First-principles data

crystal, space group, case, lab value, method, remark, result
PrNi2Sn2, I4/mmm, -, -, r2SCAN+rVV10, 4f moments left out, magnetic moment 0.00 μ_B/atom
Sc4C, P-3m1, (0001) surface, -, r²SCAN, -, surface energy γ 1.00 J/m²
Ba5OS4, R-3m, -, -, rev-vdW-DF2, -, density 4.63 g cm⁻³; energy above the convex hull of competing phases 51 meV/atom
Zr3Ge, P4_2/n, -, -, r²SCAN, -, density 6.81 g cm⁻³; energy above the convex hull of competing phases 8 meV/atom; E_coh per atom 5.83 eV per atom; DOS at E_F 0.99 per eV per atom
Mg3Fe4V6O24, P1, -, -, r2SCAN+U, -, "calculated smallest direct band-gap energy E_g,dir 2.59 eV"
LiYSiO4, P2_1/c, -, -, HSE, -, ε_s 8.5
ZnAlPSe, Pmn2_1, -, -, r2SCAN+rVV10, -, formation energy per atom -0.77 eV per atom
lutetium oxide bromide, P4/nmm, -, -, G0W0 with spin-orbit coupling, -, calculated band gap 6.37 eV
ThSi2-type yttrium disilicide, I4_1/amd, -, YSi2 (P6/mmm): volume 17.71 Å³/atom (diffraction), r²SCAN, -, volume per atom 19.2 Å³ per atom
C5N4, I-4, -, -, HSE, -, calculated band gap 5.62 eV
Hg3Pb4, Cm, -, -, r²SCAN, -, formation energy per atom 0.03 eV per atom
BaBe3O4, P-62c, -, -, "HSE06, of the electrons alone, at long wavelengths", -, linear birefringence 0.024; optical index n 1.759
LaYMg4, F-43m, -, -, linear response in r2SCAN, -, electron-phonon coupling constant λ (r2SCAN) 0.74
CdZn4S5, P3m1, -, "CdZn4S5 (alloy, F-43m): band gap 3.25 eV (film, 190 nm, optical absorption)", HSE, -, calculated band gap 2.57 eV
SrSnGeO5, C2/c, -, -, HSE, -, calculated band gap 4.31 eV
Sn3WO6, R3, -, -, r²SCAN, -, density 6.53 g cm⁻³; energy above the convex hull of competing phases 89 meV/atom; E_coh per atom 5.17 eV per atom
Al4SiO8, C2/m, -, -, the Bethe-Salpeter equation for an X-ray absorption spectrum (on r2SCAN's bands), -, Bethe–Salpeter O 1s photoabsorption cross section at the lowest-energy peak 2.03 Mb
Sc6SiSe5, C2/m, -, -, r2SCAN with the coupling to phonons, -, "Sommerfeld coefficient γ (r2SCAN, SOC-corrected where applicable) 18.89 mJ/(mol K²)"
AgZn3GaS5, P1, -, -, Boltzmann equation in r2SCAN, -, "off-diagonal fraction κ_OD/κ_L at 300 K (BTE, r2SCAN) 3.78 %; κ_ph anisotropy ratio (max/min, 300 K, r2SCAN-BTE) 1.36; lowest principal lattice thermal conductivity at 300 K from the phonon Boltzmann equation with r2SCAN force constants 3.95 W m⁻¹ K⁻¹; average frequency-normalised phonon linewidth at 300 K (Boltzmann transport, r2SCAN) 1.87 %; average lattice thermal conductivity at 300 K (r2SCAN) 4.57 W m⁻¹ K⁻¹"
calcium zirconium borate, R-3, -, -, HSE, -, "calculated smallest direct band-gap energy E_g,dir 6.27 eV; calculated E_g^SOC 6.27 eV"
MnPd2As, Fm-3m, (110) surface, -, r²SCAN, -, surface energy γ 0.90 J/m²
Tl2Cu2HfS4, C2/m, -, -, perturbation theory (r2SCAN), -, high-frequency dielectric constant used as input to AMSET 9.7
AcIr2In2, I4/mmm, -, -, r2SCAN+rVV10, -, volume per atom 22.6 Å³ per atom
potassium tetrahydridozincate, Pnma, -, -, HSE, -, calculated band gap 5.26 eV
Ag2CdGeTe4, I-42m, (001) surface plane, -, r²SCAN, -, surface energy γ 0.22 J/m²
Rh2Se3, Pbcn, -, -, r2SCAN+rVV10, -, K_0 140 GPa
MgZnSn2Sb4, I-4, -, -, r2SCAN+rVV10, -, modulus of rigidity 22 GPa; Young's modulus E 56 GPa
Sb5Se8, F-43m, -, -, r2SCAN+rVV10, -, density 5.10 g cm⁻³; energy above the convex hull of competing phases 93 meV/atom; E_coh per atom 2.92 eV per atom; DOS at E_F 0.43 per eV per atom
MgTi3O, Cmcm, -, -, r²SCAN, the magnetic order is undecided, max. atomic moment 0.23 Bohr magnetons; μ_0M_s 0.00 T; absolute value of the spin polarization at E_F 0.00 %; energy by which FM order is favored over the best competing order -3 meV per magnetic atom
W2AlB2, P4/mbm, (201) surface plane, -, r²SCAN, -, work function φ 4.58 eV
Ta5Ge3, I4/mcm, (213) surface plane, -, r²SCAN, -, surface energy γ 2.03 J/m²
MgSbF5, P2_1/c, -, -, an optimally tuned hybrid (PBE-based), -, optimally tuned short-range exact-exchange fraction 47.1 %; spread Ω of the Wannier function used in the optimal tuning 4.59 Å²